First-principles data

compound  space group  case  method  remark  mean atomic volume [Å^3/atom]  expt.
brucite-type H₂CoO₂  -  biaxial ε∥ = -1%, (0001) plane  rev-vdW-DF2  -  7.6  -
orthorhombic hafnium oxide (HfO₂)  No. 61  -  PET-MAD-S 1.6 (machine-learned potential)  -  11.6  volume 11.04 Å³/atom (diffraction)
tetragonal MoPdGe  No. 129  -  PBEsol  -  15.6  -
orthorhombic Na₂ZnSnO₄  No. 20  -  MACE-MPA-0+D3(BJ) (machine-learned potential)  -  15.0  -
Ga6NP2As3  P3m1  -  PBEsol  -  19.9  -
Pb3Sn2Se2Te3  I4mm  -  r2SCAN  -  31.9  -
tetragonal AgIn  No. 123  biaxial ε∥ = -0.5%, (100) plane  PBE  -  21.2  -
rhombohedral Bi2Se3  R-3m  -  MACE-MPA-0+D3(BJ) (machine-learned potential)  -  28.3  volume 28.38 Å³/atom (diffraction)
B3P2As  Cm  -  PBEsol  -  12.2  -
RhIr2NbO8  Imm2  -  LDA  -  10.6  -
monoclinic Sn₃CdMgSe₅  No. 8  -  PET-MAD-S 1.6 (machine-learned potential)  -  25.4  -
δ-molybdenum mononitride  No. 186  -  PBE+rVV10L  -  10.1  volume 10.01 Å³/atom (diffraction)
HfSiO4  F-43m  -1.2% uniaxial strain along [111]  r2SCAN+SOC  -  22.9  unstrained HfSiO4 (I41/amd): volume 10.73 Å³/atom (diffraction)
CoWP  Pnma  +1.5% biaxial strain in the (001) plane  WC  -  12.2  -
K2NiF4-type Sr₂CrO₄  -  -  PBEsol  not the ground state  12.6  Sr2CrO4 (Pna21): volume 14.80 Å³/atom (diffraction)
orthorhombic W₂PdNi  No. 47  -  PBEsol  -  14.0  -
LaAlH6  R-3m  -0.5% biaxial strain in the (0001) plane  rSCAN  -  9.5  -
rhombohedral SiGe₅N₈  No. 166  -  PBEsol  -  9.7  -
rhombohedral TaNbC₂  No. 166  biaxial ε∥ = +0.75%, (0001) plane  PET-MAD-S 1.6 (machine-learned potential)  -  11.3  -
In2TeSe  Cm  -3.6% biaxial strain in the (001) plane  PBE+D3(BJ)  -  30.9  -
tetragonal AuIn₃As₂Se₂  No. 115  -  PET-OMAD-S (machine-learned potential)  -  27.7  -
rhombohedral antimony trisulfide (Sb₂S₃)  No. 166  -  vdW-DF2  -  28.0  Sb2S3 (Pnma): volume 24.22 Å³/atom (128 K, diffraction)
rhombohedral Sn₅Ge₆Si₃  No. 160  biaxial ε∥ = -1%, (0001) plane  PBEsol  -  25.8  -
KLaHfTiO6  F-43m  -  PBEsol  -  12.6  -
orthorhombic Ru₅Si₃  No. 55  +1.2% axial strain in the [001] direction  LDA  -  12.6  -
rhombohedral PbSnP₂  No. 160  -  LDA  -  29.8  -
tetragonal gold(I) bromide (AuBr)  No. 138  -  vdW-DF-cx  -  27.5  volume 28.02 Å³/atom (diffraction)
NbMnC  I-4m2  -  PET-OMat-S (machine-learned potential)  -  12.6  -
vacancy-ordered double perovskite K2PtBr6  Fm-3m  +3% biaxial strain in the (001) plane  SevenNet-l3i5 (machine-learned potential)  -  33.2  unstrained K2PtBr6 (Fm-3m): volume 30.80 Å³/atom (diffraction)
monoclinic K₂TaNbO₆  No. 6  -  MACE-MPA-0 (machine-learned potential)  -  13.4  -
SiC  P3m1  -  PBE+D3(BJ)  -  10.3  SiC (24-layer polytype, R3m): volume 10.37 Å³/atom (diffraction)
orthorhombic Mg₅Cd₃S₈  No. 16  -  PET-MAD-S 1.6 (machine-learned potential)  -  23.6  -